Calculated properties

With r2SCAN+D4, we obtain for CuCl3 in #12 (-2.4% axial strain in the [001] direction) a cell volume per atom of 21.5 A^3/atom. Calculations on ZnTiTeO6 in #149 with GGA-PBEsol yield an elastic modulus C33 of 169.2 GPa, an elastic modulus C44 of 34.68 GPa, an isotropic Poisson ratio (VRH) of 0.336, a v_L (polycrystal) of 6.054 km/s, a shear sound speed (polycrystalline) of 3.010 km/s and a Θ_D (elastic) of 450.6 K. With GGA-PBEsol, we obtain for CsK2Br3 in Immm a static dielectric constant of 6.4. Calculations on BaAu2O4 in #88 (+1.2% axial strain in the [001] direction) with PET-OMAD-S+D3(BJ) (machine-learned potential) yield an energy difference ΔE with respect to the unstrained lattice of 0.981 meV per atom and a σ (uniaxial, tension positive) of 1.860 GPa. Calculations on Cs2KRbCa4Sb4 in I4mm with GGA-PBEsol (remark: doubtful) yield a hole conductivity effective mass (directional harmonic mean) of 0.898 m0. Calculations on Cr2Ni5Pt in I4/mmm with GGA-PBEsol yield a density of states within about 0.4 eV of the Fermi energy of 1.215 states/eV per atom, a Voigt–Reuss–Hill shear modulus of 119.2 GPa, a Young's modulus E in the Hill approximation of 305.0 GPa, a highest zone-center phonon frequency of the computed cell of 302.2 cm^-1, a max. atomic spin moment m_s of 2.152 μB and an isotropic Poisson ratio (VRH) of 0.279. Calculations on B1 YN (+3% axial strain in the [001] direction) with r²SCAN (remark: without LO-TO splitting) yield a maximum zone-center phonon frequency (no LO-TO splitting) of 230 cm^-1. With GGA-PBEsol, we obtain for β-Pt2Si a cell volume per atom of 14.4 A^3/atom. When Pt2Si (I4/mmm) is measured, the volume is 15.49 Å³/atom (diffraction). Calculations on pyrochlore Lu2Ti2O7 (P = 4.5 GPa) with r2SCAN+D3(BJ)+SOC yield a cell volume per atom of 11.0 A^3/atom. With r²SCAN, we obtain for Ga2Al2N3P in Cmm2 a lowest ω_opt(Γ) (< 0 if imaginary) of 156.4 cm^-1. Calculations on Ti3WAl2 in P-3m1 with PET-MAD-S 1.6 (machine-learned potential) yield a lowest ω_opt(Γ) (< 0 if imaginary) of 96.46 cm^-1. With HSE, we obtain for ZrRh2Pd in #123 (remark: without LO-TO splitting) a maximum zone-center phonon frequency (no LO-TO splitting) of 220 cm^-1.